Calculated properties

compound, space group, case, observed, theory, remark, atomic volume [A^3/atom]
monoclinic Si5Se7, C2/m, -, -, DFT (r2SCAN), doubtful: it relaxed to a cell whose proportions differ from the given one's by over 8%, 23.3
Mg2Cd2Zn2SeS5, P1, -, -, HISS, -, 22.8
hexagonal PdTiGe, P-62m, -, "volume 15.52 Å³/atom (293 K, diffraction)", MS2, -, 15.3
rhombohedral HfSeH2, R3m, -, -, DFT (r2SCAN), -, 12.0
orthorhombic SrBa3SSe3, Pmmm, -, -, DFT (r2SCAN), -, 34.4
tetragonal IrTa8, I4/mmm, -, -, DFT (r2SCAN), -, 17.5
orthorhombic W2Hf2CN2, Imm2, -, -, DFT (r2SCAN), -, 12.2
cubic SiPt, Pm-3m, -, SiPt (Pnma): volume 14.79 Å³/atom (diffraction), DFT-PBEsol, -, 14.1
hexagonal NiRu5, P-6m2, +3.6% [1-100] uniaxial strain, -, mBEEF, -, 13.1
tetragonal AlGa2N3, I-4m2, under biaxial strain of -0.75% in the (110) plane, -, PBEsol+D3(BJ), -, 10.9
rhombohedral Al5N2PAs2, R3m, at 4 GPa, -, DFT (r2SCAN), -, 16.4
monoclinic P8SeS3, Cm, -, -, rVV10, -, 21.2
monoclinic Ga2AsSb, Cm, -1.5% [100] uniaxial strain, -, PET-OMat-S (machine-learned potential), -, 26.5
rhombohedral Pb2AlLiO6, R3, -, -, DFT-PBEsol, -, 11.5
tetragonal Zn2Ag2Y, I4/mmm, under biaxial strain of -1.2% in the (110) plane, -, DFT-PBEsol, -, 18.4
L12 Pt3Cr, -, under biaxial strain of +1.5% in the (110) plane, unstrained Pt3Cr (Pm-3m): volume 14.52 Å³/atom (diffraction), MS2, -, 14.6
Ti6O, P-31m, -, volume 15.43 Å³/atom (diffraction), r2SCAN+rVV10, -, 15.1
tetragonal Al2S2Te, I41md, -, -, DFT (LDA), -, 24.0
triclinic NbTaGa2Ba2O10, P-1, -, -, DFT (r2SCAN), -, 14.3
monoclinic Zn2Cd4Se3STe2, C2, -, -, Stillinger-Weber (force field), -, 27.2
CdSnSiO5, C2/c, -2.4% uniaxial strain along [001], -, r2SCAN+SOC, -, 12.0
ZrCuSi2, P4/nmm, -, -, r2SCAN+rVV10, -, 15.4
orthorhombic AuPtAg10, Fmmm, -, -, DFT (r2SCAN), -, 17.1
Sc4Ag4AlGa3, Imm2, -, -, DFT (r2SCAN), -, 18.5